We ran r²SCAN on Cu3VO4 (copper(I) vanadate) in #31 and found that its volume is 11.1 Å³ per atom.
We ran r²SCAN on Sn12As2P7 in #164 and found that its mean ε2 of the transitions between bands from 800 to 2500 nm is 30.2, its mean absorption of a small sphere in water from 700 to 1350 nm is 2.1 μm² per μm³ and its mean absorption of a small sphere in water from 400 to 700 nm is 7.2 μm² per μm³.
When TaI2BrF6 in P1 is calculated with r²SCAN+D4, the volume is 23.3 Å³ per atom.
When PrCo3O6 in #8 is calculated with r²SCAN, the energy of formation is -1.91 eV per atom.
When Sr3SiO in #74 is calculated with r²SCAN, averaged at 300 K, the mean hole mass is 0.22 mₑ.
We ran rev-vdW-DF2 on Ca3AsCl3 in #221 and found that its net moment is 0.00 μB per atom.
When B2 CaPd is calculated with r²SCAN, the share of sunlight that a flat surface absorbs is 31 %, the plasmonic quality −ε1/ε2 at 800 nm is 1.36, the reflectance at 800 nm is 78 %, the transmittance of daylight through a film 10 nm thick is 50 %, the contrast of the reflectance between polarisations at 800 nm is 0 points and the ratio of the second-greatest to the greatest of the three principal plasma energies is 1.
We ran r²SCAN on La2CBr in P-3m1 and found that its root-mean-square Fermi velocity is 4.13 10⁵ m/s and its ratio of the middle to the lowest plasma frequency is 1.7.
We ran HSE on LaCd2SbO6 in #146 and found that its calculated least direct gap is 3.43 eV and its density is 7.03 g/cm³.
When LiWO2N in #9 is calculated with r²SCAN+rVV10, the energy of formation is -1.76 eV per atom.
We ran G0W0 from r²SCAN (with r²SCAN's spin-orbit coupling added) on α-tellurium dioxide in #92 and found that its calculated least direct gap by G0W0 with spin-orbit coupling is 4.58 eV and its calculated excess of the least direct gap over the band gap by G0W0 with spin-orbit coupling is 0.09 eV.
When alpha-TiNI in Pmmn is calculated with optB86b-vdW, the volume is 20.8 Å³ per atom. In experiments on it, the volume is 20.68 Å³/atom (diffraction).
When CsInBr3 in #225 is calculated with an independent-particle absorption spectrum (r²SCAN+rVV10, shifted to HSE06's gap), the electronic permittivity by independent particles is 5.26, the long-wave birefringence by independent particles is 0.000, the long-wave refractive index by independent particles is 2.29, the spread of the onset of absorption between polarisations is 0.00 eV and the calculated height of the onset of absorption above the band gap is 0.75 eV.
We ran r²SCAN on Li5TaO5 in #12 and found that its energy of formation is -2.53 eV per atom.
We ran HSE on GaOBr (gallium oxybromide) in #59 and found that its calculated least direct gap is 4.18 eV.
When Bi4Se2S in #166 is calculated with optB86b-vdW, the density is 8.20 g/cm³, the energy above competing phases is 7 meV/atom and the states at Fermi level is 0.09 per eV per atom. As measured, Bi4Se2S (R-3m) has a density of 8.12 g/cm³ (laitakarite).
When Al2GeS4 in #164 is calculated with r²SCAN+rVV10, the hole mass in the heaviest direction is 18.16 mₑ, the holes' distance to the next band at their edge is 1.56 eV, the electrons' least distance to the next band, among the states near their edge is 0.08 eV and the least vertical distance from the holes' band to the next, near its edge is 1.25 eV.
When K2CuP in #63 is calculated with DD-r²SCANH with spin-orbit coupling, the calculated band gap is 2.28 eV.
We ran HSE on cubic lithium antimonide and found that its calculated least direct gap is 3.13 eV, its density is 3.42 g/cm³ and its energy above competing phases is -82 meV/atom. In experiments on Li3Sb (Fm-3m), the density is 3.29 g/cm³ (β). In experiments on Li3Sb (Fm-3m), the smallest direct gap is 3.1 eV (film, optical).
We ran GGA-PBEsol on LaNiSi in I41md and found that its logarithmic mean energy of the phonons that couple is 13.8 meV, its London penetration depth without defects is 96 nm, its coherence length without defects is 65 nm, its spread of the superconducting gap over the Fermi surface is 31 % and its product of λ and the phonons' mean square energy is 228 meV².
When YCrB4 in #65 is calculated with r²SCAN, the density is 5.18 g/cm³, the energy above competing phases is -109 meV/atom, the cohesive energy is 6.09 eV/atom and the states at Fermi level is 0.04 per eV per atom. As measured, YCrB4 (YCrB4 type, Pbam) has a density of 5.14 g/cm³.
We ran HSE06, of the electrons alone, at long wavelengths on Y2Zr3O9 in #1 and found that its refractive index is 2.051 and its birefringence is 0.027.
We ran phonons alone in PBEsol, at 300 K on CrB-type YGe in Cmcm and found that its mean free path of electrons at 300 K is 8.0 nm.
We ran anisotropic Eliashberg theory in r²SCAN on LaPdIn in #189 and found that its superconducting temperature by anisotropic Eliashberg theory in r2SCAN is 7.9 K.